Fe5Hg (Cmmm)
functional: MACE-MPA-0 (machine-learned potential)
shear modulus (VRH average): 61.02 GPa
VRH Young's modulus: 162.6 GPa
Poisson's ratio (Hill): 0.332
longitudinal sound speed in the polycrystalline material: 4.945 km s⁻¹
shear sound speed (polycrystalline): 2.480 km s⁻¹
Debye temperature derived from elastic moduli: 348.8 K

AgIn₂P (Cmcm)
functional: PET-OMAD-S (machine-learned potential)
remark: doubtful: it relaxed to a cell whose proportions differ from the given one's by over 8%
volume: 21 A^3/atom

CaTiF6 (Fm-3m), +1% biaxial strain in the (001) plane
functional: HSE
calculated E_g: 7.0 eV

In₃HgSr (I4mm)
functional: r²SCAN
density of states N(E) averaged over approximately E_F ± 0.2 eV: 0.235 states/eV per atom

Al₄InNAs₄ (Imm2)
functional: SevenNet-0 (machine-learned potential)
B_0: 62 GPa

β-tin(II) sulfide (Cmcm), biaxially strained by +1% in the (010) plane
functional: optB88-vdW
electron effective mass: 0.23 m0
observed: unstrained SnS (orthorhombic, Pnma): electron mass 0.45 m_e (density-of-states)

AlPt₂Mg (P4/mmm), uniaxial [001] strain of +1%
functional: LAK
volume: 15 A^3/atom

Mg₃Sr₂BaO₆ (C2), +3% shear, axes [100] and [010]
functional: r2SCAN+D3(BJ)-ATM+SOC
electron effective mass: 0.43 m0

RhCo₃Ir₂ (Pmm2)
functional: r²SCAN
remark: doubtful: two programs disagree under PBEsol
magnetic moment per atom: 1.2 μB per atom

V₂Zr₂B₃ (C2/m), using the Zr₂V₂C₃ cell parameters
functional: GGA-PBEsol
density of states N(E) averaged over approximately E_F ± 0.2 eV: 0.813 states/eV per atom

sulphur (P2₁/c)
functional: vdW-DF
electron effective mass: 1.58 m0

SnGaMn₄ (Cmmm)
functional: r²SCAN
volumetric mass density: 8.962 g/cm^3
mean nearest-neighbor separation: 2.449 Å
unit-cell edge length a: 3.879 Å
unit-cell edge length c: 3.875 Å
Sn-site bond length averaged over the 14 nearest neighbours: 2.774 Å

scandium triiodide (Cmcm)
functional: SCAN+rVV10
calculated E_g: 1.9 eV

AlBaAsPO₈ (P3m1), +5.4% shear, axes [11̄00] and [0001]
functional: PET-OMAD-S (machine-learned potential)
E_strained − E_unstrained: 3.248 meV/atom
shear stress component: 1.295 GPa

Nb2GeAs3 (P-4m2)
functional: HSE
calculated E_g: 0.0 eV

HfZr2CoNi2Al3 (Amm2)
functional: HSE
density of states N(E) averaged over approximately E_F ± 0.2 eV: 0.471 states/eV per atom

CdPb₄S₅ (I4)
functional: WC
electron effective mass: 0.21 m0

ZnHgPb₂S₄ (R3m)
functional: HSE
volume: 28 A^3/atom

BiBa₅AsO₂ (Cm)
functional: GGA-PBEsol
remark: doubtful
direction-averaged hole mass m_h (harmonic mean): 1.024 m0

hexagonal close-packed ruthenium metal, +1.12% shear, axes [11̄00] and [0001]
functional: BEEF-vdW
calculated E_g: 0.0 eV
observed: unstrained Ru (P63/mmc): band gap 0 eV (a metal, no gap)

CaSiP₂O₈ (C2/c), uniaxial [001] strain of -1.2%
functional: HSE
calculated smallest valence-to-conduction band gap at the same k-point: 8.008 eV

Sr2Pt4AgSb3 (P-4m2), -3% uniaxial strain along [001]
functional: r²SCAN
average Poisson strain: 1.386 %

Ga₂InSe₃ (C2/m)
functional: optPBE-vdW
ΔE_f: -0.5 eV/atom

CuPdAsO (P4/nmm)
functional: LDA
density of states N(E) averaged over approximately E_F ± 0.2 eV: 0.522 states/eV per atom